formula  symmetry  system  lab value  method  remark  result
Ge2As2Te5  No. 164  Cl-on-Te substitution (next to 3 As), 20% Cl doping  -  DFT (LDA)  -  theoretical largest Eg near the Fermi energy 0.387 eV; theoretical HOMO-LUMO energy gap ΔEHL 0.000 eV
In2GaP2Sb  No. 119  -  -  PET-MAD-S 1.6+D3(BJ) (machine-learned potential)  -  cell volume per atom 26.1 A^3/atom
zinc silicate  No. 164  N-on-O substitution (4-fold site), 6.25% N doping  -  DFT (r2SCAN)  -  unit cell dimension a 5.950 Å; unit-cell edge length c 4.875 Å; d_avg (doped site to nearest atom) 1.699 Å; volume change per atom 0.025 %
Ti2ZnN MAX phase (10-10) surface  -  12.9-Å-thick slab  -  DFT (PBEsol)  -  density of electronic states g(E) within roughly 0.2 eV on either side of the Fermi level 0.680 states/eV per atom
Pd2AgSn  No. 123  neutral Pd-on-Sn antisite defect, periodic cell with 32 atoms  -  DFT (r2SCAN)  doubtful: it relaxed to a cell whose proportions differ from the given one's by over 8%  density of electronic states g(E) within roughly 0.4 eV on either side of the Fermi level 0.389 states/eV per atom
Pd3AuTe8  No. 12  neutral Te vacancy defect (site 3 of 3), 36-atom host supercell, chemical potentials taken from the elemental phases  -  SevenNet-l3i5 (machine-learned potential)  -  ΔEf 0.79 eV
rubidium hexachlorotellurate (101) surface  No. 87  5.9-Å-thick slab  -  mBEEF  doubtful: it includes the strain energy of another functional's geometry  E_surf 0.09 J/m2
Ru6Pt  P-3m1  Ni substituting for Pt, 25% Ni  -  hybrid DFT (HSE06)  -  density of electronic states g(E) within roughly 0.4 eV on either side of the Fermi level 0.687 states/eV per atom
NaNiAsO4  R-3  Sn substituting for As, 1 in 6  -  BLYP  doubtful  theoretical largest Eg near the Fermi energy 0.278 eV
rutile WO2  P42/mnm  -  WO2 (P21/c): volume = 11.09 Å³/atom (diffraction)  PET-OMAD-S (machine-learned potential)  -  cell volume per atom 11.0 A^3/atom
CaZn3Ga  I4mm  -  -  MACE-MPA-0 (machine-learned potential)  -  cell volume per atom 19.5 A^3/atom
ordered Cd0.25Hg0.25Zn0.5Te0.75Se0.25  No. 6  -  -  PBEsol+D3(BJ)  -  conduction-band effective mass 0.04 m₀
ordered In0.5Ga0.5P  No. 1  -  -  DFT (r2SCAN)  -  unit cell dimension a 4.000 Å; length of lattice vector b 6.934 Å; unit-cell edge length c 6.973 Å
orthorhombic perovskite barium titanate  -  As-on-O substitution (next to 2 Ti), 1 in every 24 substituted  -  DFT (PBEsol)  -  cell spin magnetic moment 1 μ_B; largest local magnetic moment (spin contribution) 0.363 μ_B
KZnP (11-20) surface  No. 187  10.1-Å-thick slab  -  hybrid DFT (HSE06)  -  theoretical lowest direct bandgap 1.705 eV
MgMnZn6 (010) surface  No. 38  8.3-Å-thick slab  -  BEEF-vdW  -  theoretical band gap 0.00 eV
Na2TlInS4  No. 10  Cd-on-Tl substitution, 1 in every 4 substituted  -  hybrid DFT (HSE06)  -  theoretical largest Eg near the Fermi energy 1.422 eV; theoretical HOMO-LUMO energy gap ΔEHL 0.000 eV; cell spin magnetic moment 1 μ_B; largest local magnetic moment (spin contribution) 0.079 μ_B
LaYPdCu  No. 216  Ag-on-Cu substitution, 1 in every 8 substituted  -  DFT (r2SCAN)  -  density of electronic states g(E) within roughly 0.4 eV on either side of the Fermi level 0.699 states/eV per atom
chromium diarsenide (100) surface  No. 36  9.1-Å-thick slab  -  DFT (r2SCAN)  -  largest local magnetic moment (spin contribution) 3.449 μ_B
CuAg3In4Te8  No. 8  -  -  hybrid DFT (HSE06)  doubtful: it includes the strain energy of another functional's geometry  formation energy -0.36 eV atom⁻¹
Ti2TaNbC3 (11-20) surface  No. 160  6.2-Å-thick slab  -  DFT (PBEsol)  -  density of electronic states g(E) within roughly 0.2 eV on either side of the Fermi level 0.679 states/eV per atom
fergusonite lanthanum niobate  No. 15  Sb-on-Nb substitution, 1 in every 4 substituted  -  vdW-DF2  doubtful: it includes the strain energy of another functional's geometry  substitution energy E_sub 6.80 eV
InLaSe3  No. 11  -  -  OFR2  -  hole eff. mass (directional harmonic avg.) 0.542 m₀
Zr6MnSn2  No. 189  -  -  PET-OMat-S (machine-learned potential)  -  Voigt–Reuss–Hill shear modulus 49.65 GPa; Young's modulus E in the Hill approximation 128.3 GPa; elastic modulus C11 170.0 GPa; elastic modulus C12 71.49 GPa; elastic modulus C13 79.53 GPa; elastic modulus C33 129.5 GPa